Calculations on LuLaO3 [P3m1] (+1.6% uniaxial strain along [0001]) with SevenNet-l3i5+D3(BJ) (machine-learned potential) yield a V/N of 14.5 Å^3/atom.

Calculations on Pb2SeS [P4/mmm] with PET-OMat-S (machine-learned potential) yield a V/N of 28.6 Å^3/atom.

When ZrBaO3 (Pm-3m) is measured, the volume is 14.73 Å³/atom (diffraction). With DFT-PBEsol, we obtain for cubic perovskite ZrBaO3 a V/N of 14.6 Å^3/atom.

Calculations on TiNbAlC [P-6m2] (+3% uniaxial strain along [0001]) with PET-MAD-S 1.6 (machine-learned potential) yield a V/N of 14.3 Å^3/atom.

Calculations on GaAu3In3Sb [R3m] with DFT-PBEsol (remark: doubtful: it relaxed to a cell whose proportions differ from the given one's by over 8%) yield a V/N of 22.5 Å^3/atom.

Calculations on AlGa2In2Sb5 [C2221] with DFT-r2SCAN yield a V/N of 31.5 Å^3/atom.

With DFT-PBE, we obtain for PbNa2O2 [C2/c] a V/N of 20.4 Å^3/atom.

In experiments on Bi (R-3m), the volume is 35.39 Å³/atom (diffraction). Calculations on Bi-IV with DFT-PBE yield a V/N of 32.5 Å^3/atom.

With revPBE+D3(BJ), we obtain for Sr2BN2Br [R-3m] (-3% biaxial strain in the (0001) plane) a V/N of 20.6 Å^3/atom.

With DFT-PBE, we obtain for SnGe2SiO8 [Cmm2] a V/N of 10.0 Å^3/atom.

Calculations on In4Ga3AlN8 [Pm] (-2% biaxial strain in the (001) plane) with GFN1-xTB (tight binding) yield a V/N of 14.5 Å^3/atom.

With DFT-PBEsol, we obtain for Mo4RuCo [R-3m] a V/N of 15.9 Å^3/atom.

With GFN1-xTB (tight binding), we obtain for SiGe [Pmma] a V/N of 23.1 Å^3/atom.

Calculations on Mo4SSe5Te2 [Pm] with PBE+D3(BJ) yield a V/N of 20.4 Å^3/atom.

Calculations on AlAuTeSe [Pmm2] (at 8 GPa) with r²SCAN+D3(BJ) yield a V/N of 21.1 Å^3/atom.

With PET-OMat-S+D3(BJ) (machine-learned potential), we obtain for Al4Te2SeS [P3m1] (-1.6% biaxial strain in the (0001) plane) a V/N of 25.9 Å^3/atom.

Calculations on Mo4TaTi [P2/m] (-0.75% biaxial strain in the (001) plane) with EAM (force field) yield a V/N of 16.2 Å^3/atom.

Calculations on NbTaNa2O6 [P4/mmm] (-3% uniaxial strain along [100]) with DFT-PBEsol yield a V/N of 12.0 Å^3/atom.

Experimentally, InAgS2 (R-3m) has a volume of 19.76 Å³/atom (diffraction). Calculations on InAgS2 [Pmn21] with DFT-PBE (remark: doubtful: it relaxed to a cell whose proportions differ from the given one's by over 8%) yield a V/N of 25.7 Å^3/atom.

When unstrained Al2O3 (Pna21) is measured, the volume is 8.97 Å³/atom (diffraction). With rigid-ion Morse (force field), we obtain for kappa-Al2O3 (-1% biaxial strain in the (001) plane) a V/N of 8.6 Å^3/atom.

Calculations on SnPbO2 [P4mm] (-4.5% biaxial strain in the (001) plane) with r²SCAN+rVV10 yield a V/N of 17.7 Å^3/atom.

When LuKS2 (R-3m) is measured, the volume is 24.61 Å³/atom (301 K, diffraction). Calculations on LuKS2 [R-3m] with DFT-PBEsol yield a V/N of 24.0 Å^3/atom.

Calculations on GaIn2Sb3 [P3m1] (-2% uniaxial strain along [0001]) with DFT-PBE yield a V/N of 34.3 Å^3/atom.

With DFT (LDA), we obtain for YTlBr4 [Cmmm] a V/N of 35.2 Å^3/atom.

Calculations on AlBNP [P3m1] with PBE+SOC yield a V/N of 11.6 Å^3/atom.

With rev-vdW-DF2, we obtain for MoSeTe [P63mc] (at 8 GPa) a V/N of 20.2 Å^3/atom.

As measured, AlMo4S8 (F-43m) at ambient pressure has a volume of 17.65 Å³/atom (diffraction). Calculations on lacunar spinel AlMo4S8 [F-43m] (at 1.5 GPa) with DFT-PBEsol yield a V/N of 17.1 Å^3/atom.

Calculations on ZnP4 [P21/c] with DFT-r2SCAN yield a V/N of 18.4 Å^3/atom.

Calculations on PbHg2P2 [Cmcm] with PET-OMAD-S (machine-learned potential) yield a V/N of 23.3 Å^3/atom.

With AM05, we obtain for BiCa3Cl3 [Pm-3m] a V/N of 30.3 Å^3/atom.

Calculations on Sn2Ge2Se3Te [Pm] (+0.75% biaxial strain in the (001) plane) with rev-vdW-DF2 yield a V/N of 27.3 Å^3/atom.

Calculations on Si4GeSn3 [Cm] (-4.5% biaxial strain in the (001) plane) with DFT (LDA) yield a V/N of 23.1 Å^3/atom.